Task: estimate the GW (G0W0 from r2SCAN) result for MgZn7O8 (space group P3m1).
Answer: computed band gap 3.5 eV

Q: What does DFT-HSE06 give for CoP2O7 (space group P2_1)?
A: The computed band gap is 2.4 eV.

Q: What does DFT-HSE06 give for SrPtIO6 (space group P312)?
A: The computed band gap is 1.3 eV.

Task: estimate the DFT-r2SCAN result for NaNpS2 (space group R-3m).
Answer: computed band gap 0.3 eV

Task: estimate the G0W0 from HSE06 result for K2CuIn3Se6 (space group C2/c) (on the r2SCAN+rVV10 structure).
Answer: computed band gap 2.4 eV

Q: What does DFT-r2SCAN give for CrGeOS (space group P1)?
A: The computed band gap is 0.7 eV.

Task: estimate the DFT-HSE06 result for MgNi2O4 (space group C2/m).
Answer: computed band gap 1.4 eV

Q: What does DFT-HSE06 give for KMn8O16 (space group P-1)?
A: The computed band gap is 0.5 eV.

Q: What does GW (G0W0 from r2SCAN) give for aurous iodide (space group P4_2/ncm)?
A: The computed band gap is 2.6 eV.

Task: estimate the G0W0 from HSE06 result for tetragonal CsAuBr3 perovskite (geometry optimized at the r²SCAN+rVV10 level).
Answer: computed band gap 1.1 eV
When CsAuBr3 (I4/mmm) is measured, the optical gap is 1.6 eV (distorted perovskite, optical reflectivity).

Task: estimate the DFT-HSE06 result for Lu3Mg2MnS8 (space group R-3m).
Answer: computed band gap 0.2 eV

Task: estimate the r2SCAN+U result for rock-salt samarium(II) sulfide (4f electrons not frozen in the core).
Answer: computed band gap 0.3 eV
As measured, it has a band gap of 0.23 eV.

Q: What does r2SCAN+U+rVV10 give for FrMn(O2)Cl3 (space group Pcca)?
A: The computed band gap is 1.0 eV.

Q: What does GW (G0W0 from r2SCAN) give for SrAg2Se2 (space group P-3m1)?
A: The computed band gap is 1.8 eV.

Q: What does DFT-HSE06 give for CaMn2AsO4 (space group C2)?
A: The computed band gap is 2.2 eV.

Task: estimate the GW (G0W0 from HSE06) result for BaAg6Se4 (space group I4/mmm).
Answer: computed band gap 0.4 eV

Q: What does MS2 give for Tl2Cu2SnS4 (space group Ibam)?
A: The computed band gap is 0.2 eV.
Measurements on it find a band gap of 1.4 eV (powder).

Q: What does GW (G0W0 from r2SCAN) give for Ba3Lu4O9 (space group R32)?
A: The computed band gap is 5.2 eV.
Experiment gives Ba3Lu4O9 (R3) a band gap of 5.64 eV (powder, diffuse reflectance).

Q: What does G0W0 from r2SCAN give for Rb3Ti3O(PO4)3(P2O7) (space group Pca2_1) (r²SCAN-relaxed geometry)?
A: The computed band gap is 5.0 eV.
Measurements on Rb3Ti3O(PO4)3(P2O7) (Pca21) find a band gap of 3.54 eV (orthorhombic, UV-Vis diffuse reflectance).

Task: estimate the GW (G0W0 from r2SCAN) result for TlCuZrSe3 (space group Cmcm).
Answer: computed band gap 1.1 eV

Q: What does DFT-HSE06 give for BiCu2NpO2S2 (space group P4mm)?
A: The computed band gap is 1.1 eV.

Task: estimate the DFT-HSE06 result for Cs8Au3Br4 (space group C2/m).
Answer: computed band gap 0.4 eV

Q: What does GW (G0W0 from HSE06) give for CuGeAsS (space group R3m)?
A: The computed band gap is 0.5 eV.

Q: What does G0W0 from PBE give for rutile (titanium(IV) oxide) (r²SCAN-relaxed geometry)?
A: The computed band gap is 3.2 eV.
When it is measured, the band gap is 3.05 eV (rutile, 298 K).